Calculated properties

| Formula | Space group | experiment | Functional | Heat of formation [eV atom⁻¹] |
|---|---|---|---|---|
| Hf2Rh | P-3m1 | Hf2Rh (Fd-3m): formation enthalpy -201 kJ/mol (give or take 0.016) | r2SCAN meta-GGA | -0.42 |